Compound & Symmetry & System & Method & Remark & Result & experimental value \\
\hline
Mg$_{3}$Y$_{3}$PtCu$_{2}$ & P$\bar{6}$2m & - & DFT (LDA) & doubtful: it includes the strain energy of another functional's geometry & energy of formation -0.42 eV/atom & - \\
LiSr3Be3B3O9F4 & R3m & Cl substituting for F (3-fold site), 1 in 8 & DSH & - & calculated widest gap near the Fermi level 9.064 eV; calculated gap between filled and empty levels 9.064 eV & - \\
ordered W$_{0.4}$Mo$_{0.6}$S$_{1.8}$Se$_{0.2}$ & - & neutral S vacancy (VS) (site 6 of 9) in a sheet, 30 atoms per supercell & DFT (r2SCAN) & doubtful & electron affinity 4.71 eV & - \\
Sc$_{2}$Co$_{3}$Si & P6$_{3}$/mmc & substitutional In impurity at the Si site (InSi), site fraction 1/6 & rev-vdW-DF2 & - & density of states within about 0.4 eV of the Fermi level 1.013 states/eV per atom & - \\
MnIr$_{2}$Al$_{3}$ (110) & P4/mmm & 8.3 Å thin film & hybrid DFT (HSE06) & - & calculated band gap 0.00 eV & - \\
Cr2Al3 & P4132 & - & DFT (r2SCAN) & - & density of states within about 0.4 eV of the Fermi level 0.719 states/eV per atom & - \\
wolframite-type ScNbO$_{4}$ & P2/c & substitutional vanadium impurity at the Nb site, site fraction 1/8 & DFT-PBEsol & - & calculated widest gap near the Fermi level 2.652 eV; calculated gap between filled and empty levels 2.652 eV & undoped ScNbO4 (monoclinic wolframite-type, P2/c): band gap 4.8 eV (powder, UV-vis diffuse reflectance) \\
LaNi4Si2 & I4/mcm & (101) surface, 12.8 Å film & HSEsol & - & calculated band gap 0.00 eV & - \\
Ba$_{4}$Ga (101) & I4/m & 11.6 Å thin film & r²SCAN+rVV10 & doubtful: it includes the strain energy of another functional's geometry & surface energy 0.58 J/m2 & - \\
Hf2InC & R3m & (11-20) surface, 6.6 Å film & vdW-DF & - & work function 3.13 eV & - \\
ordered In$_{0.25}$Al$_{0.75}$As$_{0.75}$Sb$_{0.25}$ & Pm & substitutional Zn impurity at the Al site (ZnAl) (next to 4 As), site fraction 1/12 & hybrid DFT (HSE06) & doubtful: it includes the strain energy of another functional's geometry & substitution energy 1.25 eV & - \\
Zr$_{2}$Nb$_{2}$CN$_{3}$ & R3m & - & DFT-PBEsol & without LO-TO splitting & top optical phonon 629 cm-1 & - \\
K$_{2}$MgH$_{4}$ (100) & I4/mmm & 10.0 Å thin film & PBEsol+D3(BJ) & - & ionization energy 3.62 eV & - \\
ZnCrAlS$_{4}$ & Imma & neutral S vacancy (VS) (next to 1 Al, 2 Cr and 1 Zn), 28 atoms per supercell & DFT-PBEsol & - & net spin moment of the cell 12 μB; largest spin moment on one atom 2.756 μB & - \\
ordered Sr$_{0.5}$Ca$_{0.5}$AgAs (11$\bar{2}$0) & P$\bar{3}$m1 & 8.9 Å thin film & r²SCAN+rVV10 & - & ionization energy 3.69 eV & - \\
BaCuSF & - & (100) surface slab, approx. thickness 8 Å, H instead of the outermost F & N12-SX & - & ionization energy 4.07 eV & - \\